Computed values

Within r²SCAN, rock-salt LiF is found to have an atomic volume of 7.9 Å3/atom. In the lab, it shows a volume of 8.17 Å³/atom (diffraction).
Ti3HfO8 [I-42m, No. 121] was studied in MACE-MPA-0 (machine-learned potential), where its atomic volume equals 10.6 Å3/atom.
MoTaW2Ge2Si6 [I4mm, No. 107] was studied in MACE-MPA-0 (machine-learned potential), where its atomic volume equals 14.1 Å3/atom.
In3NPAs [P3m1] was studied in MACE-MPA-0 (machine-learned potential), where its atomic volume equals 23.6 Å3/atom.
HgZnCu4Si2Se8 [C2, No. 5] was studied in GGA-PBE, where its atomic volume equals 22.7 Å3/atom.
In3YN4 [R-3m, No. 166] was studied in PW91, where its atomic volume equals 13.7 Å3/atom.
Ni2GeSi [P21/m] was studied in MACE-MPA-0 (machine-learned potential), where its atomic volume equals 12.9 Å3/atom.
Within MACE-MPA-0 (machine-learned potential), ZrCdO3 [R32, No. 155] is found to have an atomic volume of 13.9 Å3/atom.
BaSrTi2O6 [R3m] was studied in GGA-PBE, where its atomic volume equals 12.8 Å3/atom.
Within LDA, MoSeS [C2/m, No. 12] is found to have an atomic volume of 18.4 Å3/atom.
Within PET-OMAD-S (machine-learned potential), TaRu2Al [P4/mmm] is found to have an atomic volume of 14.3 Å3/atom.
Within GGA-PBEsol, GeO2 [P6322] is found to have an atomic volume of 17.3 Å3/atom. Measurements on GeO2 (P42/mnm) find a volume of 9.21 Å³/atom (diffraction).
Ni2CuCo3Rh2 [Fmm2, No. 42] was studied in PET-OMat-S (machine-learned potential), where its atomic volume equals 12.0 Å3/atom.
Within GGA-PBE, CsCl-type ZnY is found to have an atomic volume of 22.9 Å3/atom. In experiments on it, the volume is 22.90 Å³/atom (diffraction).
Within PET-OMat-S (machine-learned potential), Al8Cd2PtNi [P2/m, No. 10] is found to have an atomic volume of 18.6 Å3/atom.
Within MACE-MPA-0 (machine-learned potential), VTaN2 [P-6, No. 174] is found to have an atomic volume of 10.5 Å3/atom.
Zr2Ag [I4/mmm, No. 139] was studied in GGA-PBE, where its atomic volume equals 21.5 Å3/atom. When it is measured, the volume is 21.08 Å³/atom (diffraction).
Within GGA-PBEsol, orthorhombic perovskite AlScO3 is found to have an atomic volume of 9.3 Å3/atom. Experiment gives it a volume of 9.30 Å³/atom (diffraction).
Within PET-MAD-S 1.6 (machine-learned potential), In2CS [R3m, No. 160] is found to have an atomic volume of 20.9 Å3/atom.
Within r²SCAN, NbTa6SbN8O8 [P1, No. 1] is found to have an atomic volume of 13.5 Å3/atom.
GaAlSbAs [Pmm2, No. 25] was studied in PET-OMat-S (machine-learned potential), where its atomic volume equals 26.8 Å3/atom.
Ag [R-3m, No. 166] was studied in r²SCAN, where its atomic volume equals 17.3 Å3/atom. Experimentally, Ag (Fm-3m) has a volume of 17.06 Å³/atom (diffraction).
Within PET-MAD-S 1.6 (machine-learned potential), AlGaN2 [P3m1] is found to have an atomic volume of 10.9 Å3/atom.
Cd2Hg3SeTe4 [Cm, No. 8] was studied in GGA-PBE, where its atomic volume equals 35.3 Å3/atom.
Within GGA-PBEsol, GeSnO4 [C2, No. 5] is found to have an atomic volume of 20.0 Å3/atom.
Within MACE-MPA-0 (machine-learned potential), Zn2CdMgO4 [Cm, No. 8] is found to have an atomic volume of 13.4 Å3/atom.
MgPb4SnSe5S [Pm] was studied in PET-OMAD-S (machine-learned potential), where its atomic volume equals 26.3 Å3/atom.
Within GGA-PBE, MoTiC [I-4m2, No. 119] is found to have an atomic volume of 13.0 Å3/atom.
WFe3 [Fm-3m, No. 225] was studied in GGA-PBEsol, where its atomic volume equals 12.0 Å3/atom.
GeSi2C2Sn [P3m1, No. 156] was studied in MACE-MPA-0 (machine-learned potential), where its atomic volume equals 15.8 Å3/atom.
AlNaSi [P4/nmm, No. 129] was studied in MACE-MPA-0 (machine-learned potential), where its atomic volume equals 20.4 Å3/atom. Experimentally, it has a volume of 21.03 Å³/atom (diffraction).
Ga2Co5FeTi4 [Amm2, No. 38] was studied in GGA-PBE, where its atomic volume equals 13.0 Å3/atom.